How well do first-principles methods describe Ca4(CN2)N2 (Pnma)?

Highest zone-center phonon (calculated without LO-TO splitting): calculated: r²SCAN 2050 cm⁻¹ | experiment: 1986 cm⁻¹ (powder, IR absorption)